Simulation summary

* CuTiSb(11-20) slab in No. 194, 9.0 Å film: WC (remark: doubtful: it includes the strain energy of another functional's geometry) surface energy 1.0 J m⁻²
* ordered TiW0.5Mo0.5Si2 in No. 25, Ge_Si center (next to 1 Mo, 6 Si, 4 Ti and 1 W), under +1.5% of biaxial strain in the (001) plane (on the ordered crystal's own axes), 6.25% Ge: r²SCAN DOS near E_F (about ±0.4 eV) 0.401 states/eV per atom
* ReMoS2Te2 in No. 44, Bi_Te center (next to 2 Mo and 1 Re), 12.5% Bi: LAK (remark: doubtful: the average over energy may be far from the value at the Fermi level itself, and can even change the other way) DOS near E_F (about ±0.4 eV) 0.303 states/eV per atom
* dhcp cobalt in No. 194: PBEsol volume 10 Å3/atom; vs expt.: Co (Fm-3m): volume = 11.17 Å³/atom (diffraction)
* AgLi3F4 in No. 229: revPBE+D3(BJ) conduction-band effective mass 0.55 mₑ
* ordered Sr2Hg0.5Cd0.5Ge in No. 166, neutral V_Sr center (next to 3 Cd, 4 Ge and 1 Hg), 32-atom cell: PBEsol mean outward NN displacement Δr around the defect -0.756 Å, maximum host-atom displacement Δr_max 1.370 Å
* Ag2CuIn in I-4m2, (100) surface, 8.1 Å film: PBE+D3 (remark: doubtful: it includes the strain energy of another functional's geometry) surface energy 1.4 J m⁻²
* O3-LCO(11-20) slab, 5.7 Å film: PBEsol WF 4.4 eV; vs expt.: LiCoO2 (R-3m): work function = 4.36 eV (p-type)
* Al2GeSiO7(010) slab in No. 8, 7.8 Å film: LDA (remark: doubtful: it includes the strain energy of another functional's geometry) surface energy 2.0 J m⁻²
* δ-SnAu(10-10) slab in No. 194, 11.3 Å film: PBE+D3(BJ) DOS near E_F (about ±0.2 eV) 0.488 states/eV per atom
* Ga4N3Cl3 in No. 8, two-dimensional structure, 2 layers: LDA (remark: doubtful) ionization potential (IP) 7.0 eV
* Fe2BaPAs in No. 107: PBE formation energy -0.7 eV per atom
* AlIn2PAs2(010) slab in No. 8, 6.3 Å film: RPBE+D3 (remark: doubtful: it includes the strain energy of another functional's geometry) surface energy 0.7 J m⁻²
* wurtzite gallium(III) nitride(10-10) slab, 11.2 Å film: HSE06@PBE computed E_g^dir 2.659 eV; vs expt.: bulk GaN (hexagonal, P63mc): band gap = 3.5 eV (0 K)
* HfZrSe2Te2 in P2/m, sheet, 4 layers: rev-vdW-DF2 DOS near E_F (about ±0.2 eV) 0.190 states/eV per atom
* Si3Ge2Sn in No. 156: PBEsol bulk elastic modulus 72 GPa
* ZrCuSi2 in P4/nmm, As substituting for Si (4-fold site), under -1% of biaxial strain in the (001) plane (on the ordered crystal's own axes), 1 in 16: PBE a-axis length 3.673 Å, c-axis lattice parameter 9.231 Å, avg. dopant–NN distance (4 neighbors) 2.491 Å, volume change per atom 0.561 %
* MgCaC2N4 in No. 12: HSE06@PBE computed E_g^dir 5.577 eV
* zinc-blende CdSe in F-43m, (110) surface, 8.6 Å film: LDA ionization potential (IP) 5.9 eV; vs expt.: CdSe (wurtzite, P63mc): ionisation energy = 6.62 eV ((110) face, photothreshold)
* TiAlO3 in R3c, neutral O vacancy, 40-atom cell: PBEsol DOS near E_F (about ±0.4 eV) 0.475 states/eV per atom, near-E_F spin polarization 70.47 %, total magnetization of the cell 6.009 μ_B, highest spin magnetic moment among all atomic sites 0.631 μ_B
* monoclinic zinc tungstate(001) slab, 7.5 Å film: vdW-DF ionization potential (IP) 7.4 eV
* ordered Sr0.5Ca0.5 in No. 123, neutral V_Sr center, 32-atom cell, Sr-rich: PBE (remark: doubtful: it includes the strain energy of another functional's geometry) ΔE_f 1.1 eV
* tungsten diselenide, two-dimensional structure: LDA (remark: doubtful) WF 5.1 eV
* ordered AlP0.25As0.75 in No. 38, Sn_As center (site 2 of 2), 1 in 12: PBE computed widest DOS gap near the Fermi level E_F 0.704 eV, computed occupied-unoccupied gap 0.000 eV